Ba4Cu2AsP [P2/m] by PET-MAD-S 1.6 (machine-learned potential) => volume per atom 36.3 Å³/atom
MgAgCl3 [P-31m], biaxial ε∥ = -1.2%, (11-20) plane by DFT-r2SCAN => volume per atom 22.8 Å³/atom
Cd4ZnGa [P4/mmm] by DFT-HSE06 => volume per atom 20.6 Å³/atom
L10 VPt by vdW-DF3-opt1 => volume per atom 13.9 Å³/atom [experimental value: volume 14.08 Å³/atom (diffraction)]
YSc5C4 [C2/m] by HISS => volume per atom 17.6 Å³/atom
Cu2SiS3 [Imm2], biaxial ε∥ = -0.75%, (010) plane by MACE-MPA-0 (machine-learned potential) => volume per atom 17.6 Å³/atom
Cu2ZnSiSe2Te2 [Fmm2] by DFT-r2SCAN => volume per atom 23.8 Å³/atom
Heusler ZrAu2In [Fm-3m] by SCAN => volume per atom 19.0 Å³/atom [experimental value: volume 19.05 Å³/atom (diffraction)]
InGaPSb [R3m] by mBEEF => volume per atom 27.4 Å³/atom
Ba2Cd2Au4ZnHg [C222] by DFT-PBEsol => volume per atom 24.2 Å³/atom
MoPd2Au2 [P-3m1] by DFT-HSE06 => volume per atom 16.0 Å³/atom
BaSrIn2N2 [Imma] by DFT-r2SCAN => volume per atom 22.4 Å³/atom
Y2LuAlS6 [R3] by optB88-vdW => volume per atom 22.5 Å³/atom
RbCd4P2As [R-3m], biaxial ε∥ = +1%, (0001) plane by DFT (LDA) => volume per atom 24.6 Å³/atom
BaMgCu [P4/nmm] by DFT-PBEsol => volume per atom 28.2 Å³/atom
InSe [F-43m] by r2SCAN+D4 => volume per atom 34.1 Å³/atom